| formula | symmetry | system | experimental value | theory | remark | result |
|---|---|---|---|---|---|---|
| Zn$_4$Pd$_3$Mn | P4/mmm | - | - | DFT (r2SCAN) | - | magnetic moment 0.46 μ_B/atom |
| (001)-oriented trirutile V$_2$WO$_6$ surface | - | 4.3 Å thick film | - | DFT (r2SCAN) | - | density of states within about 0.2 eV of the Fermi energy 0.314 states/eV per atom; spin polarization around the Fermi energy 99.34 %; maximum local spin moment 1.728 μ_B |
| Ge$_2$PtSe$_2$Te$_2$ | C2/m | two-dimensional (2D) nanosheet, 1 monolayer | - | rVV10 | - | EA 5.02 eV |
| AlAu$_2$Ca | Pnma | - | - | PET-OMat-S (machine-learned potential) | - | formation enthalpy -0.71 eV/atom |
| AsNbO$_4$ | Pc | chlorine at the oxygen position ($\mathrm{Cl_{O}}$) (site 3 of 4), 1 in every 16 substituted | - | optB88-vdW | - | total magnetic moment per cell 1 μ_B; maximum local spin moment 0.653 μ_B |
| W2NiB2 | Immm | (010) surface, 6.8 Å film | - | DFT (r2SCAN) | - | mean nearest-neighbour distance 2.049 angstrom; slab thickness d between the centres of the outermost atoms 5.981 angstrom; minimum atomic pair distance r$_{min}$ 1.737 angstrom |
| VFe2Pb3 | Cmmm | - | - | PET-OMat-S (machine-learned potential) | - | K$_0$ 56 GPa |
| Ga$_3$N$_2$P | R3 | - | - | B3PW91 | - | calculated widest DOS gap near the Fermi level E$_F$ 1.522 eV; calculated HOMO-LUMO energy gap ΔE$_{HL}$ 1.522 eV |
| (001)-oriented Rb$_2$Te$_5$ surface | C2/m | 5.1 Å thick film | - | DFT (r2SCAN) | - | ionization energy 3.52 eV |
| SnAlSc$_6$ | P4/mmm | neutral aluminum on the tin site ($\mathrm{Al_{Sn}}$), supercell size: 32 atoms, reference: pure elements | - | hybrid DFT (HSE06) | doubtful: it includes the strain energy of another functional's geometry | formation enthalpy 0.61 eV |
| AuYSi | P6$_3$mc | - | - | optB88-vdW | doubtful: it relaxed to a cell whose proportions differ from the given one's by over 8% | calculated energy band gap 0.00 eV |
| CuKCs$_4$O$_2$Se | P4/mmm | neutral copper on the selenium site ($\mathrm{Cu_{Se}}$), 36-atom simulation cell | - | DD-r²SCANH | doubtful: the step to a band edge, which was taken from another method's bands, may not hold here | calculated widest DOS gap near the Fermi level E$_F$ 1.839 eV |
| (110)-oriented Cu$_2$YMg surface | Fm-3m | 11.6 Å thick film | - | r²SCAN+D3(BJ)+SOC | - | surface energy 1.42 J m⁻² |
| Y$_6$AsSe$_5$ | C2/m | nitrogen at the selenium position ($\mathrm{N_{Se}}$) (site 2 of 3), 1 in every 15 substituted | - | hybrid DFT (HSE06) | - | density of states within about 0.4 eV of the Fermi energy 0.344 states/eV per atom |
| Nb4Ru5Zn | P4/mmm | neutral Zn vacancy, 40-atom cell, from the pure elements | - | DFT-PBEsol | - | formation enthalpy 1.99 eV |
| Sc$_2$GaIn$_3$P$_6$ | C222 | - | - | hybrid DFT (HSE06) | - | formation enthalpy -0.59 eV/atom |
| (10-11)-oriented HgAs$_2$ surface | P-3m1 | 11.1 Å thick film | - | DFT-PBEsol | - | E$_{vac}$ − E$_F$ 4.60 eV |
| ScPt5Pd2 | C2/m | - | - | DFT-PBEsol | - | density of states within about 0.4 eV of the Fermi energy 0.894 states/eV per atom |
| (10-10)-oriented Ga$_5$IrZr$_3$ surface | P-62m | 23.0 Å thick film | - | hybrid DFT (HSE06) | - | calculated energy band gap 0.00 eV |
| (010)-oriented CrTiHf$_2$C$_4$ surface | C2/m | 4.7 Å thick film | - | DFT (r2SCAN) | doubtful | E$_{vac}$ − E$_F$ 3.88 eV |
| (010)-oriented MgBaF$_4$ surface | Cmcm | 14.4 Å thick film | - | hybrid DFT (HSE06) | - | surface energy 0.27 J m⁻² |
| (010)-oriented Pd$_5$Se surface | C2/m | 10.8 Å thick film | - | r²SCAN+D3(BJ) | - | density of states within about 0.2 eV of the Fermi energy 0.826 states/eV per atom |
| SbAt$_3$ | R-3 | two-dimensional (2D) nanosheet, 3 monolayers | - | DFT (LDA) | - | ionization energy 5.66 eV |
| Ni$_5$Pt$_2$Mn | Pmmm | neutral manganese vacancy ($\mathrm{V_{Mn}}$), 32-atom simulation cell | - | DFT-PBEsol | - | average outward relaxation of the first-neighbor shell around the defect -0.029 angstrom; maximum atomic displacement in the host lattice 0.039 angstrom |
| TaH$_2$ | Fm-3m | - | - | r²SCAN+SOC | - | density of states within about 0.2 eV of the Fermi energy 0.355 states/eV per atom; average electron speed at the Fermi level 5.293 10⁵ m/s |
| (101)-oriented RhNb$_2$ surface | I4/mcm | 8.0 Å thick film | - | hybrid DFT (HSE06) | - | E$_{vac}$ − E$_F$ 4.25 eV |
| (110)-oriented Al$_4$Ni$_2$RhIr surface | P4/mmm | 8.3 Å thick film | - | PET-OMat-S (machine-learned potential) | - | surface energy 1.62 J m⁻² |
| NiTi$_3$Zr$_3$Sb$_2$ | P31m | neutral antimony on the titanium site ($\mathrm{Sb_{Ti}}$), supercell size: 27 atoms, reference: pure elements | - | r²SCAN+rVV10 | - | formation enthalpy 0.22 eV |
| Cd$_5$Se$_3$Te$_2$ | R3m | - | CdSe0.6Te0.4 (hexagonal, P63mc): band gap 1.55 eV (film, optical absorption) | hybrid DFT (HSE06) | - | calculated energy band gap 0.98 eV |
| Al$_3$WHf$_2$ | R-3m | - | - | DFT (LDA) | doubtful: it includes the strain energy of another functional's geometry | formation enthalpy -0.33 eV/atom |
| AlScHg$_4$Rb$_2$Te$_8$ | P222 | - | - | MACE-MPA-0 (machine-learned potential) | - | K$_0$ 12 GPa |
| La$_6$As$_2$S | C2/m | - | - | DFT-PBEsol | - | formation enthalpy -1.12 eV/atom |